Computed values

[HSE06@PBE] PbSb2O6-type CaSb2O6 [P-31m], +1.5% uniaxial strain along [1-100]: calculated smallest direct gap = 4.791 eV
[PBE] LaHfNO2 [Pmma], at 12 GPa: calculated smallest direct gap = 1.231 eV [observed: LaHfNO2 (Pnma) at ambient pressure: band gap 3.35 eV]
[GFN1-xTB (tight binding)] anatase TiO2 [I41/amd], -3% biaxial strain in the (001) plane: calculated smallest direct gap = 1.889 eV [observed: unstrained TiO2 (anatase, I41/amd): smallest direct gap 3.98 eV (experiment quoted from earlier work)]
[optB88-vdW] monoclinic Rb2K3Cl5 [C2/m, monoclinic], +2.4% biaxial strain in the (010) plane: calculated smallest direct gap = 5.085 eV
[GW (G₀W₀@PBE)] wurtzite MgS, -0.8% biaxial strain in the (0001) plane: calculated smallest direct gap = 5.213 eV
[HSE06] hexagonal WMoS2Te2 [P-6m2, hexagonal]: calculated smallest direct gap = 0.596 eV
[PBEsol] marcasite-type RuAs2 [Pnnm, orthorhombic], +0.5% uniaxial strain along [010]: calculated smallest direct gap = 0.796 eV
[r2SCAN] tetragonal ZrTiPd2Sn2 [P-4m2, tetragonal]: calculated smallest direct gap = 0.576 eV